Computed values

Calculations on tetragonal Cu2Ga2SeS3 [I4/mmm] with SevenNet-0 (machine-learned potential) yield a volume per atom of 17.1 A^3/atom.
Calculations on rock-salt HfN [Fm-3m] with DFT-r2SCAN yield a volume per atom of 11.6 A^3/atom. In experiments on it, the volume is 11.53 Å³/atom (diffraction).